DFT results

Task: estimate the DFT-PBE result for trigonal Al2 N1 P1 (P3m1, No. 156) (remark: without LO-TO splitting).
Answer: maximum zone-center phonon frequency (no LO-TO splitting) 632 cm-1

Task: estimate the CHGNet 0.3.0 (machine-learned potential) result for orthorhombic Hf1 Nb1 O8 Ti2 (Cmmm, No. 65) (remark: without LO-TO splitting).
Answer: maximum zone-center phonon frequency (no LO-TO splitting) 644 cm-1

Task: estimate the PBE+D3(BJ) result for hexagonal ordered W0.5Mo0.5OS (P-6m2, No. 187) (under 2 GPa pressure) (remark: without LO-TO splitting).
Answer: maximum zone-center phonon frequency (no LO-TO splitting) 672 cm-1

Task: estimate the DFT (r2SCAN) result for tetragonal Al1 Cu1 (P4/mmm, No. 123) (biaxially strained by -2% in the (110) plane) (remark: without LO-TO splitting).
Answer: maximum zone-center phonon frequency (no LO-TO splitting) 287 cm-1

Q: What does SevenNet-l3i5 (machine-learned potential) give for Pb2HfTiO6 (P4/mmm) (remark: without LO-TO splitting)?
A: The maximum zone-center phonon frequency (no LO-TO splitting) is 722 cm-1.

Task: estimate the SevenNet-l3i5 (machine-learned potential) result for SbAs (R3m) (+1.5% shear strain between [11-20] and [0001]) (remark: without LO-TO splitting).
Answer: maximum zone-center phonon frequency (no LO-TO splitting) 191 cm-1

Task: estimate the CHGNet 0.3.0 (machine-learned potential) result for tetragonal Cu1 O1 (P42/mmc, No. 131) (+2.4% strain applied along the [001] axis) (remark: without LO-TO splitting).
Answer: maximum zone-center phonon frequency (no LO-TO splitting) 351 cm-1
Measurements on unstrained Cu1 O1 (monoclinic tenorite, C2/c) find a highest zone-centre phonon of 633.5 cm⁻¹ (powder, in situ Raman).

Q: What does PBE+D3 give for trigonal ordered AlAs0.5P0.5 (P3m1, No. 156) (biaxially strained by +1.5% in the (10-10) plane) (remark: without LO-TO splitting)?
A: The maximum zone-center phonon frequency (no LO-TO splitting) is 404 cm-1.

Q: What does SevenNet-l3i5+D3(BJ) (machine-learned potential) give for In2SeS (R3m) (remark: without LO-TO splitting)?
A: The maximum zone-center phonon frequency (no LO-TO splitting) is 263 cm-1.

Task: estimate the DFT (LDA) result for SnSi3 (Fmm2) (+3% uniaxial strain along [001]) (remark: without LO-TO splitting).
Answer: maximum zone-center phonon frequency (no LO-TO splitting) 475 cm-1

Q: What does GFN1-xTB (tight binding) give for cubic ordered InSb0.25P0.75 (P-43m, No. 215) (biaxially strained by +2.4% in the (001) plane) (remark: without LO-TO splitting)?
A: The maximum zone-center phonon frequency (no LO-TO splitting) is 316 cm-1.

Q: What does DFT-PBE give for rhombohedral N2 Si1 Zn1 (R3m, No. 160) (biaxially strained by +0.5% in the (0001) plane) (remark: without LO-TO splitting)?
A: The maximum zone-center phonon frequency (no LO-TO splitting) is 980 cm-1.

Q: What does DFT-PBE give for GaInPSb (Pmm2) (remark: without LO-TO splitting)?
A: The maximum zone-center phonon frequency (no LO-TO splitting) is 288 cm-1.

Q: What does SevenNet-l3i5 (machine-learned potential) give for monoclinic Ba2 O9 Sr1 Ti3 (Cm, No. 8) (remark: without LO-TO splitting)?
A: The maximum zone-center phonon frequency (no LO-TO splitting) is 754 cm-1.

Task: estimate the DFT-PBEsol result for monoclinic wolframite ScNbO4 (remark: without LO-TO splitting).
Answer: maximum zone-center phonon frequency (no LO-TO splitting) 808 cm-1

Task: estimate the PET-MAD-S 1.6 (machine-learned potential) result for GeHf5N8 (R-3m) (remark: without LO-TO splitting).
Answer: maximum zone-center phonon frequency (no LO-TO splitting) 836 cm-1

Q: What does DFT-PBE give for orthorhombic Mo2 W1 (Fmmm, No. 69) (remark: without LO-TO splitting)?
A: The maximum zone-center phonon frequency (no LO-TO splitting) is 232 cm-1.

Task: estimate the PBE+D3 result for cubic SrF2 (Fm-3m, No. 225) (remark: without LO-TO splitting).
Answer: maximum zone-center phonon frequency (no LO-TO splitting) 278 cm-1
Measurements on it find a highest zone-centre phonon of 383 cm⁻¹ (fluorite, 300 K).

Task: estimate the PET-MAD-S 1.6 (machine-learned potential) result for hexagonal Ag6 C1 Se1 (P-6m2, No. 187) (remark: without LO-TO splitting).
Answer: maximum zone-center phonon frequency (no LO-TO splitting) 511 cm-1

Q: What does PET-OMat-S (machine-learned potential) give for rhombohedral C2 Ta2 Ti1 (R-3m, No. 166) (remark: without LO-TO splitting)?
A: The maximum zone-center phonon frequency (no LO-TO splitting) is 641 cm-1.

Task: estimate the DFT (r2SCAN) result for δ-WN (P-6m2) (remark: without LO-TO splitting).
Answer: maximum zone-center phonon frequency (no LO-TO splitting) 484 cm-1

Task: estimate the BLYP result for hcp Y (P63/mmc) (remark: without LO-TO splitting).
Answer: maximum zone-center phonon frequency (no LO-TO splitting) 136 cm-1

Task: estimate the GFN1-xTB (tight binding) result for cubic Al4 N1 P3 (P-43m, No. 215) (remark: without LO-TO splitting).
Answer: maximum zone-center phonon frequency (no LO-TO splitting) 382 cm-1

Task: estimate the LAK result for cubic BAs (F-43m) (-2.4% biaxial strain in the (001) plane) (remark: without LO-TO splitting).
Answer: maximum zone-center phonon frequency (no LO-TO splitting) 729 cm-1
Experimentally, unstrained BAs (zinc blende, F-43m) has a highest zone-centre phonon of 698 cm⁻¹ (single crystal, 294 K, Raman spectroscopy).

Task: estimate the DFT (r2SCAN) result for a nanosheet of I1 P1 Zr1 (biaxial strain ε_∥ = +1%) (remark: without LO-TO splitting).
Answer: maximum zone-center phonon frequency (no LO-TO splitting) 305 cm-1

Task: estimate the rev-vdW-DF2 result for 1T-GeSe2 (using the SnSe2 cell parameters) (remark: without LO-TO splitting).
Answer: maximum zone-center phonon frequency (no LO-TO splitting) 243 cm-1

Q: What does PBE+D3(BJ) give for tetragonal Bi1 Ga2 Sb1 (P4mm, No. 99) (under 6 GPa pressure) (remark: without LO-TO splitting)?
A: The maximum zone-center phonon frequency (no LO-TO splitting) is 162 cm-1.

Task: estimate the RPBE+D3 result for CdCl2 (R-3m) (+2% biaxial strain in the (0001) plane) (remark: without LO-TO splitting).
Answer: maximum zone-center phonon frequency (no LO-TO splitting) 208 cm-1

Q: What does rigid-ion Morse (force field) give for tetragonal SrTiO3 (biaxially strained by -0.75% in the (001) plane) (remark: doubtful: this method may have relaxed the cell to another structure than the given one; without LO-TO splitting)?
A: The maximum zone-center phonon frequency (no LO-TO splitting) is 703 cm-1.
In experiments on unstrained SrTiO3 (cubic perovskite, Pm-3m), the highest zone-centre phonon is 544 cm⁻¹ (single crystal, 300 K, infrared ellipsometry).

Task: estimate the PET-MAD-S 1.6 (machine-learned potential) result for wurtzite GaAs (P63mc, No. 186) (-0.75% strain applied along the [11-20] axis) (remark: without LO-TO splitting).
Answer: maximum zone-center phonon frequency (no LO-TO splitting) 262 cm-1
In the lab, GaAs (P63mc) shows a highest zone-centre phonon of 267 cm⁻¹ (nanostructure, Raman scattering at room temperature).

Task: estimate the DFT-PBEsol result for tetragonal ordered In0.5Ga2.5AsN4 (P-42m, No. 111) (remark: without LO-TO splitting).
Answer: maximum zone-center phonon frequency (no LO-TO splitting) 612 cm-1

Task: estimate the DFT-PBEsol result for tetragonal Al1 Na1 Si1 (P4/nmm, No. 129) (-0.75% strain applied along the [001] axis) (remark: without LO-TO splitting).
Answer: maximum zone-center phonon frequency (no LO-TO splitting) 400 cm-1